DFT results

Sc2Zr3N4 (C2/m) by DFT (r2SCAN) -> V/N 13.2 Å^3/atom
AgCuCdGeSe4 (I-4) by DFT (r2SCAN) -> E<sub>f</sub> -0.39 eV atom⁻¹
ordered MgSn<sub>0.5</sub>Si<sub>0.5</sub>P<sub>2</sub> (I-4, No. 82) by DFT (r2SCAN) -> mass per unit volume 2.89 g/cm³, formation energy ΔE<sub>cp</sub> relative to the most competing phases 4 meV/atom, cohesive energy 3.58 eV atom⁻¹
PbSnTeSe(21-34) surface (R3m, No. 160) by r²SCAN+rVV10 -> γ<sub>surf</sub> 0.40 J/m2
Ag<sub>2</sub>In<sub>2</sub>GeS<sub>6</sub> (Cc, No. 9) by derived from AMSET without the carriers' screening of phonons (r²SCAN's bands fitted to HSE06's, with spin-orbit coupling), and from the phonons' Boltzmann equation (r²SCAN) -> ZT_max (n-type, T = 600 K, κ<sub>ph</sub> scaled from 300 K) 0.382
NaBa3Ru2O9 (P63/mmc), (10-10) surface by DFT (r2SCAN) -> WF 3.29 eV
vanadium pentoxide (Pnma, No. 62) by r²SCAN+rVV10 -> V/N 12.4 Å^3/atom; vs expt.: V2O5 (Pmmn): volume 12.91 Å³/atom (diffraction)
YNiC2 (Amm2) by DFT (r2SCAN) -> E<sub>f</sub> -0.43 eV atom⁻¹
PrNi<sub>2</sub>Bi<sub>2</sub> (P4/nmm, No. 129) by DFT (r2SCAN) -> ratio of the second-largest to the largest principal plasma energy 1, solar absorptance α<sub>s</sub> (flat surface) 44 %, daylight transmittance at a film thickness of 200 nm 0.00 %, plasmonic quality factor −ε<sub>1</sub>/ε<sub>2</sub> at 555 nm 0.10, 555 nm reflectivity 52 %, reflectance contrast between polarisations at 555 nm 3 points
alpha-Ga2O3 (R-3c) by PBE0 -> theoretical electronic band gap 5.36 eV; vs expt.: band gap 5.1 eV (α, corundum)
CaZnSi (P6<sub>3</sub>/mmc, No. 194) by phonons alone in r²SCAN, at 300 K -> electronic mean free path ℓ at T = 300 K from r²SCAN, with any spin–orbit coupling correction included 17.7 nm, phonon contribution to the electrical resistivity at 300 K 80.39 μΩ·cm
La<sub>4</sub>Pb<sub>2</sub>O (I4/mmm, No. 139) by DFT (r2SCAN) -> mass per unit volume 7.67 g/cm³, formation energy ΔE<sub>cp</sub> relative to the most competing phases 37 meV/atom, cohesive energy 4.88 eV atom⁻¹, DOS at E<sub>F</sub> 0.44 per eV per atom
tetragonal spinel cobalt manganite by r²SCAN+U, with HSE06's ε∞ -> maximum phonon frequency ω<sub>max</sub> at Γ (with NAC) 722 1/cm
Sc<sub>10</sub>Tl<sub>4</sub>O<sub>3</sub> (I4/mmm, No. 139) by DFT-PBEsol -> intrinsic (phonon-limited) resistivity along the easy transport direction at 300 K 52.94 μΩ·cm, ratio of the resistivity along the least conductive direction to that along the most conductive 2.10, electron-phonon resistivity at 77 K in the Ziman approximation 7.51 μΩ·cm, phonon-limited temperature coefficient of resistivity α (300 K) 0.389 % per K, τ<sub>Drude</sub>(300 K) 14.8 fs, Drude plasma frequency ω<sub>p</sub> from PBEsol 2.27 eV
Sc<sub>4</sub>In<sub>2</sub>O (I4/mmm, No. 139) by hybrid DFT (HSE06) -> V/N 20.5 Å^3/atom
PrMgTl (P-62m, No. 189) by DFT (r2SCAN) -> E<sub>f</sub> -0.47 eV atom⁻¹
Ga<sub>6</sub>MoO<sub>12</sub> (R-3, No. 148), temperature: 300, mass of: Ga, mass: 27.0 by Boltzmann equation in r²SCAN, with Ga's mass set to 27 -> orientation-averaged phonon thermal conductivity at 300 K from the Boltzmann transport equation using r²SCAN and a modified mass for one element 3.70 W/mK, largest principal value of the r2SCAN BTE lattice thermal conductivity tensor at 300 K with the mass of one element artificially altered 3.99 W/mK, lattice thermal conductivity along the least conductive direction at 300 K (BTE, r2SCAN, one element's atomic mass modified) 3.55 W/mK, lattice thermal conductivity anisotropy κ<sub>max</sub>/κ<sub>min</sub> at 300 K with one element's mass changed (BTE, r2SCAN) 1.13, isotopically pure average lattice thermal conductivity at 300 K (r2SCAN, BTE, one element's mass changed) 3.70 W/mK, average frequency-normalised phonon broadening at 300 K from Boltzmann transport in r2SCAN with a modified mass for one element 5.99 %
CaCo<sub>3</sub>V<sub>4</sub>O<sub>12</sub> (Im-3, No. 204) by DFT (r2SCAN) -> bulk modulus K 221 GPa
NaGd4S5 (Immm), temperature: 300, mass of: S, mass: 128.0 by Boltzmann equation in r²SCAN, with S's mass set to 128 (remark: without scattering by electrons or spins; metallic, and in good metals electrons carry most of the heat; the lattice part leaves out scattering by electrons, so may be too high) -> orientation-averaged phonon thermal conductivity at 300 K from the Boltzmann transport equation using r²SCAN and a modified mass for one element 11.01 W/mK, largest principal value of the r2SCAN BTE lattice thermal conductivity tensor at 300 K with the mass of one element artificially altered 15.27 W/mK, lattice thermal conductivity along the least conductive direction at 300 K (BTE, r2SCAN, one element's atomic mass modified) 6.61 W/mK, lattice thermal conductivity anisotropy κ<sub>max</sub>/κ<sub>min</sub> at 300 K with one element's mass changed (BTE, r2SCAN) 2.31, isotopically pure average lattice thermal conductivity at 300 K (r2SCAN, BTE, one element's mass changed) 11.27 W/mK, lattice thermal conductivity along the a axis at 300 K from the Boltzmann transport equation in r2SCAN with the atomic mass of one element changed 11.17 W/mK
KInAl<sub>2</sub>Te<sub>4</sub> (I422, No. 97) by a calculation of effective masses (r²SCAN on HSE06's structure, without spin-orbit coupling) -> energy of the lowest opposite-spin conduction state above the conduction band minimum 0.00 eV, energy separation to the next conduction band at the CBM 0.41 eV, smallest separation ΔE<sub>min</sub> to the next band for near-edge hole states 0.00 eV, minimum eigenvalue of the hole effective-mass tensor 1.28 m₀, hole effective mass in the heaviest direction 2.35 m₀, energy separation between the VBM and the opposite-spin valence band edge 0.00 eV
HgGa2Se2 (R-3m) by r²SCAN+D4 -> mass per unit volume 6.18 g/cm³, formation energy ΔE<sub>cp</sub> relative to the most competing phases 41 meV/atom
YTe5 (Cmcm), (021) surface by r²SCAN+D4 -> WF 4.87 eV
KGe<sub>2</sub>V<sub>3</sub>O<sub>9</sub> (P6<sub>3</sub>/mmc, No. 194) by r²SCAN+U -> modulus of elasticity in shear 51 GPa, Young's modulus E 132 GPa
CuFeCr<sub>4</sub>Se<sub>8</sub> (F-43m, No. 216) by DFT (r2SCAN) -> largest local moment 3.52 Bohr magnetons, saturation magnetic polarisation J<sub>s</sub> 0.29 T, energy of the lowest non-ferromagnetic order relative to the ferromagnetic state -79 meV per magnetic atom